crystal	space group	case	measured	theory	volume [Å³/atom]
Sn2Si3CGe4	No. 160	-	-	PET-MAD-S 1.6 (machine-learned potential)	21.8
InBPAs	No. 160	pressurized to 2.5 GPa	-	DFT-PBE	17.7
SnCd2Se2Te	No. 164	-	-	DFT-PBEsol	25.2
Cu3Zn	No. 166	-	-	DFT-PBEsol	11.7
glaserite-type K1.5Na0.5CrO4	-	under uniaxial strain of +2% in the [0001] direction	unstrained K1.5Na0.5CrO4 (P-3m1): volume = 15.97 Å³/atom (diffraction)	DFT-r2SCAN	15.9
vacancy-ordered double perovskite caesium hexachloromolybdate(IV)	-	-	volume = 29.58 Å³/atom (293 K, diffraction)	MACE-MPA-0 (machine-learned potential)	34.8
WVO4	No. 65	-	-	DFT-PBE	10.9
Ti3Co3Cu2Al4	No. 21	-	-	MACE-MPA-0 (machine-learned potential)	13.7
GaAl2AsSb2	No. 156	-	-	PET-OMat-S (machine-learned potential)	27.8
Sc2Nb2AuCu	No. 8	(001) in-plane biaxial strain of +0.75%	-	PET-OMAD-S (machine-learned potential)	17.9
TaTi2N3	No. 187	-	-	DFT-PBE	10.3
La2ScAlO6	P4/mmm	at 3 GPa	-	MACE-MPA-0 (machine-learned potential)	12.1
ordered Hf0.5Zr0.5Si0.5Ge0.5O4	No. 8	-	-	DFT-PBE	12.1
SbSCl (antimony sulfochloride)	No. 62	-	-	PBE+D3(BJ)	24.7
Li2RhAl	No. 216	-	volume = 13.57 Å³/atom (diffraction)	DFT-r2SCAN	13.3
SnMgO2	No. 11	-	-	SevenNet-l3i5+D3(BJ) (machine-learned potential)	16.1